Formula  Symmetry  Case  experimental value  Theory  Remark  Average volume per atom [Å³ per atom]
CoPt  No. 51  -  CoPt (P4/mmm): volume 13.34 Å³/atom (diffraction)  PET-OMat-S (machine-learned potential)  not the ground state  13
ordered Mg0.4Cd0.6S0.6Se0.4  No. 160  biaxially strained by +3% in the (0001) plane  -  r2SCAN  -  27
ordered MgAl0.75Ga0.25AsO  No. 1  -  -  r2SCAN  -  17
Sc2ZnAl  No. 65  -  -  PBEsol  -  18
Nb2SnS3Se3  No. 156  -  -  r2SCAN+D3(BJ)  -  22
BaPt2As  No. 122  -2% [110] uniaxial strain  -  OFR2  -  27
NbRuSi  No. 107  -  -  AM05  -  14
ordered Ga0.4Al0.6Sb  No. 119  -  -  r2SCAN  -  29
In2C3  C2/m  -  -  optPBE-vdW  -  17
La2PtPdP2  No. 187  biaxially strained by +2% in the (0001) plane  -  LDA  -  21
YScIn2N4  P4mm  -1% uniaxial strain along [001]  -  PET-OMAD-S (machine-learned potential)  -  13
selenium monosulfide  No. 1  -  -  r2SCAN+D3(BJ)  doubtful: it relaxed to a cell whose proportions differ from the given one's by over 8%  26
WFe2  Fd-3m  -  -  SevenNet-l3i5 (machine-learned potential)  -  12
CdYAl  No. 194  -  -  LDA  -  21
Au2HgSiTe4  I-42m  -  -  r2SCAN  -  31
TaIrSi  No. 216  -1.5% [111] uniaxial strain  unstrained TaIrSi (Pnma): volume 14.64 Å³/atom (diffraction)  r2SCAN  -  17
Ca2PtPd  P4/mmm  -  -  TM  -  21
Ta3W2  I4/mmm  -  -  mBEEF  -  16
BaFeRhP2  No. 119  -  -  SevenNet-0 (machine-learned potential)  -  19
KZn2BO3Cl2  No. 155  biaxially strained by +0.75% in the (0001) plane  -  HSE06  -  21
strontium monotelluride  No. 194  -  -  vdW-DF-cx  -  37
trihafnium tetranitride  No. 166  -  Hf3N4 (I-43d): volume 10.75 Å³/atom (diffraction)  r2SCAN  -  12
ThCdNAs  No. 166  -  -  revPBE0+SOC  -  21
ordered PbSe0.75Te0.25  No. 47  -  -  PET-MAD-S 1.6 (machine-learned potential)  -  31
MgZn3O4  Cmmm  -  -  PET-MAD-S 1.6 (machine-learned potential)  -  10
Zr3S2Se4  No. 146  -  -  GFN1-xTB (tight binding)  doubtful: it relaxed to a cell whose proportions differ from the given one's by over 8%  24
Ca3MgC8  No. 71  -  -  PET-OMAD-S (machine-learned potential)  -  16
HgAlSI  No. 156  -  -  r2SCAN  -  30
LiNaMoSe4  No. 82  -  -  PBEsol  -  31
Eu2FeH6  Fm-3m  +1% biaxial strain in the (001) plane  -  HSE06  -  11
RbHgBiBr3Cl3  No. 1  -  -  MACE-MPA-0 (machine-learned potential)  -  39
La2PtCuZn4  No. 38  -  -  vdW-DF2  -  22